Task: estimate the PET-OMat-S+D3(BJ) (machine-learned potential) result for K2ThBr6 (space group No. 162) (remark: without LO-TO splitting).
Answer: maximum zone-center phonon frequency (no LO-TO splitting) 175 cm-1

Task: estimate the HSE06 hybrid DFT result for BaNiSn3 (space group No. 107) ((001) plane strained biaxially by +2%) (remark: without LO-TO splitting).
Answer: maximum zone-center phonon frequency (no LO-TO splitting) 183 cm-1

Task: estimate the rVV10 result for ZrCl4 (space group No. 121) (at 8 GPa) (remark: without LO-TO splitting).
Answer: maximum zone-center phonon frequency (no LO-TO splitting) 429 cm-1

Q: What does PET-MAD-S 1.6 (machine-learned potential) give for SiO2 (space group No. 72) (remark: without LO-TO splitting)?
A: The maximum zone-center phonon frequency (no LO-TO splitting) is 1172 cm-1.
As measured, SiO2 (rutile (stishovite), P42/mnm) has a highest zone-centre phonon of 967 cm⁻¹ (Raman scattering).

Q: What does r2SCAN meta-GGA give for chalcopyrite CuGaTe2 (space group I-42d) (-1.5% uniaxial strain along [110]) (remark: without LO-TO splitting)?
A: The maximum zone-center phonon frequency (no LO-TO splitting) is 208 cm-1.

Task: estimate the DFT (PBEsol) result for MgYNi2Ga2 (space group No. 164) (remark: without LO-TO splitting).
Answer: maximum zone-center phonon frequency (no LO-TO splitting) 289 cm-1

Task: estimate the HSE06+D3(BJ) result for Hf3Se2 (space group No. 139) (+1.5% [110] uniaxial strain) (remark: without LO-TO splitting).
Answer: maximum zone-center phonon frequency (no LO-TO splitting) 219 cm-1

Task: estimate the SevenNet-0 (machine-learned potential) result for NdRuSi3 (space group No. 107) (remark: without LO-TO splitting).
Answer: maximum zone-center phonon frequency (no LO-TO splitting) 337 cm-1